r²SCAN+D4 run on NH4GaF3 in Fm-3m finished: formation energy = -1.47 eV/atom
r2SCAN run on Pb2Hg3Na3Sb in #193 finished: density = 8.38 g/cm³, cohesive energy = 1.62 eV/atom, states at Fermi level = 0.281 per eV per atom
r²SCAN+rVV10 run on Rb2Cu2ZrSe4 in C222 finished: calculated band gap = 2.04 eV
PBEsol with the coupling to phonons run on AlInLa6 in #123 finished: Sommerfeld coefficient γ = 75.84 mJ/(mol K²)
r2SCAN run on Al2MgS4 in #82 finished: volume = 22.1 Å³/atom [expt.: Al2MgS4 (Pnma): volume 19.10 Å³/atom (diffraction)]
PBEsol run on TlInPb2 in R-3m finished: phonon-limited resistivity at 300 K along the best direction = 17.42 μΩ cm, ratio of the highest to the lowest resistivity by direction = 1.08, phonon-limited resistivity at 77 K by Ziman's formula = 4.29 μΩ cm, rise of the phonon-limited resistivity with temperature at 300 K = 0.34 % per K, Drude lifetime of the electrons at 300 K = 5.0 fs, plasma energy in PBEsol = 7.43 eV
r2SCAN run on InLi6Sb in #123 finished: magnetic moment = 0.00 μB/atom
r²SCAN+rVV10 run on RbGeI3 in Cc finished: magnetic moment = 0.00 μB/atom